Simulation summary

ordered Mg₀.₅Cd₀.₅O in R3̄m, rhombohedral, +0.8% (0001) biaxial strain by r2SCAN meta-GGA => theoretical band gap 1.94 eV
Re3Si in Pm-3n by r2SCAN meta-GGA => theoretical band gap 0.00 eV
ordered In₁.₅Ga₀.₅S₂Te in Cm, monoclinic by HSE06 hybrid DFT => theoretical band gap 2.51 eV
rubidium magnesium phosphide Rb₄MgP₂ in R3̄m, rhombohedral, same cell size and shape as Rb₄CdP₂ by DFT (PBEsol) => theoretical band gap 0.42 eV
HfSnS₂Se₂ in P3̄m1, trigonal by GW (G0W0@PBE) => theoretical band gap 0.79 eV
Al6P5As in C222, +1.6% uniaxial strain along [010] by DD-r2SCANH => theoretical band gap 2.33 eV
Mo₂GaC MAX phase by HSEsol => theoretical band gap 0.00 eV [observed: band gap = 0 eV (a metal, no gap)]
WMoSn in I4/mmm, +0.5% biaxial strain in the (001) plane by HSE06 hybrid DFT => theoretical band gap 0.00 eV
ZrVRu2 in P4/mmm by HISS => theoretical band gap 0.00 eV
ramsdellite titanium dioxide in Pnma, orthorhombic, +2.4% (100) biaxial strain by HSE06 hybrid DFT => theoretical band gap 4.04 eV [observed: unstrained TiO2 (phase not stated): band gap = 3.0 eV (bulk)]
Y₃AgAl₅ intermetallic in P6̄2m, hexagonal by DFT (PBEsol) => theoretical band gap 0.00 eV
Cs₂AsOF₅ in I4mm, tetragonal by DD-RSH-CAM+SOC => theoretical band gap 9.28 eV